First-principles data

* 1T-hafnium(IV) selenide (P-3m1), -1% [0001] uniaxial strain: HSE06+D3(BJ) computed smallest direct gap 2.193 eV; vs experimental value: unstrained HfSe2 (1T, P-3m1): smallest direct gap = 2.02 eV (reflectivity)